compound; symmetry; system; method; calculated energy gap [eV]; measured
Mg2TiVIr2Zn2; P-4m2; 1 + 1 superlattice; r²SCAN; 0.0; -
GeP; -; 2D slab, two layers, parallel, P over a deeper P; rVV10; 0.4; -
alpha-ZrSi; -; -; DFT-LDA; 0.0; band gap 0 eV (B27, metallic, no gap)
B2 CuPd; No. 221; -; HSE; 0.0; band gap 0 eV (metallic, no gap)
InBiO3; No. 194; -; HSE; 2.1; -
Pb2HfZrO6; Amm2; 1 + 1 superlattice; HSE06@PBE; 3.7; -
Ta4ReWMn2; Pmm2; -; HSE; 0.0; -
SnZrS4; No. 82; -; HSE06@PBE; 2.5; -
Os4YLa; No. 216; 1 + 1 superlattice; HISS; 0.0; -
Ba3GeO; Pm-3m; -; PBEsol+D3(BJ); 0.0; Ba3GeO (Pnma): optical gap 0.58 eV (at an unstated temperature, by diffuse reflectance, on a polycrystal)
Ni2Co2VTaSi6; No. 6; 2 + 2 superlattice; HSE; 0.2; -
In4TeS; Cm; 1 + 1 superlattice; HSE; 0.0; -